DFT results

formula  symmetry  case  theory  result  measured
ZnPt₄Ni₂Pd₂  Imm2  -  PET-OMat-S (machine-learned potential)  mean atomic volume 14 Å3/atom  -
Be₃CdHg₃S₇  R3m  uniaxial [0001] strain of +1%, laterally clamped  PBEsol  strain energy Es 0.931 meV/atom; uniaxial normal stress (compression negative) 1.605 GPa  -
Ba2AcLaO4I2  Cm  -  HSE06  E_rel (reference: Amm2 ordering, 53% unlike pairs) -5.397 meV/atom  -
moganite (SiO₂)  -  uniaxial strain ε = +1.5% along [100]  PBEsol  calculated Eg^dir 5.833 eV  unstrained SiO2 (P42/mnm): optical gap 8.75 eV (single crystal, 290 K, optical absorption threshold)
Ga3AlSbAs3  P3m1  -  GFN1-xTB (tight binding)  lowest q = 0 optical phonon frequency ν_opt (minus sign if imaginary) 27.30 cm-1  -
MgSc2SiN4  I-42m  on the lattice of MgGa2SiN4  HSE06  calculated electronic band gap 3.4 eV  -
Ta₃Ru₃Pd₂  Pmmm  -2.25% (100) biaxial strain  r2SCAN  distance from Ta to its farthest first-shell neighbor 2.916 angstrom; lattice strain perpendicular to the (100) planes 2.204 %  -
LiZrPtGa  F-43m  -  r2SCAN  ΔHf -0.9 eV atom⁻¹  -